Computed values

Measurements on NiWO4 (monoclinic wolframite, P2/c) find a band gap of 3.0 eV (powder, 300 K, optical absorption). Calculations on NiWO$_{4}$ (space group Cmmm) (ferromagnetically ordered) with DFT (LDA) yield a calculated band gap of 0.00 eV.

Calculations on SbGaS2Te (space group Imm2) with DFT (LDA) (remark: doubtful: the gap is so narrow that the bands may be crossed or inverted) yield a calculated band gap of 0.07 eV.

With LDA (VWN), we obtain for ZrTaNb2N4 (space group P3m1) a calculated band gap of 0.00 eV.

With rev-vdW-DF2, we obtain for Ge2PbC3 (space group P3m1) a calculated band gap of 0.00 eV.

Experimentally, SnS1.25Se0.75 (alloy, P-3m1) has an optical gap of 1.71 eV (300 K, piezoreflectance). Calculations on Sn$_{4}$S$_{5}$Se$_{3}$ (space group Pm) (Pm ordering, 33% unlike pairs) with r2SCAN+D3(BJ) yield a calculated band gap of 0.84 eV.

Calculations on PbSnSeTe (space group P3m1) with PBEsol0 yield a calculated band gap of 1.02 eV.

Calculations on a sheet of VSeTe (+3% uniaxial strain along a shortest lattice vector, other dimensions held) with DFT (PBEsol) yield a calculated band gap of 0.23 eV.

With PBE+D3, we obtain for Ge$_{2}$N$_{2}$O (space group Cmc2$_{1}$) (-1.2% strain applied along the [001] axis) a calculated band gap of 2.71 eV.

Calculations on HfSSe (space group P3m1) (+1.5% uniaxial strain along [1-100]) with HSE06@PBE yield a calculated band gap of 1.35 eV.

Calculations on SnSi$_{7}$C$_{8}$ (space group P3m1) (+4.5% shear, axes [11$\bar{2}$0] and [0001]) with HSE06@PBE yield a calculated band gap of 1.51 eV.

With r2SCAN+D4, we obtain for spinel ZnIn$_{2}$O$_{4}$ (space group Fd$\bar{3}$m) a calculated band gap of 1.96 eV.

Calculations on LuNbO$_{4}$ (space group P$\bar{4}$m2) with PW91 yield a calculated band gap of 1.36 eV.

Calculations on Ge$_{4}$SSe$_{2}$Te (space group Cm) with r2SCAN+rVV10 yield a calculated band gap of 0.99 eV.

With DFT (PBEsol), we obtain for SrCaRu$_{2}$O$_{6}$ (space group Imm2) (+2% strain along [100], no Poisson relaxation) a calculated band gap of 0.00 eV.

Calculations on RuCo (space group R$\bar{3}$m) with WC (remark: not the ground state) yield a calculated band gap of 0.00 eV.

With HSE06@PBE, we obtain for Cs$_{4}$CdPb$_{3}$Br$_{12}$ (space group Im$\bar{3}$m) (ε$_{biax}$ = +2.4% in the (001) plane) a calculated band gap of 2.21 eV.